CuGaSeTe (P4/mmm)
functional: optB86b-vdW
calculated band gap: 0.00 eV
measured: CuGaSeTe (I-42d): band gap 1.4 eV (film, optical transmittance and reflectance)

bcc tantalum
functional: r2SCAN
volume: 18.2 Å³ per atom
measured: volume 18.01 Å³/atom (diffraction)

cubic aluminum phosphide
functional: AM05
Poisson's ratio (Hill average): 0.267
Vickers hardness (empirical estimate): 6.960 GPa
longitudinal speed of sound in a polycrystal: 7.897 km/s
transverse speed of sound in a polycrystal: 4.450 km/s
elastic Debye temperature: 537.0 K
measured: microindentation hardness 5.5 GPa, Debye temperature 687 K (300 K)

In4NPAs2 (R3m), -4.5% uniaxial strain along [0001]
functional: MACE-MPA-0 (machine-learned potential)
volume: 24.7 Å³ per atom

Ge₅Pb₃ (C222)
functional: SevenNet-l3i5 (machine-learned potential)
formation energy: 0.19 eV per atom

W (Im-3m)
functional: r2SCAN+rVV10
elastic constant C44: 156.4 GPa
measured: C44 161 GPa (cubic, single crystal, 298 K, adiabatic)

germanium tetrabromide (GeBr₄) (P2₁/c)
functional: LDA
volume: 30.6 Å³ per atom
measured: volume 34.68 Å³/atom (93 K, diffraction)

C₅Nb₃WZr (R3m)
functional: PBE
volume: 11.3 Å³ per atom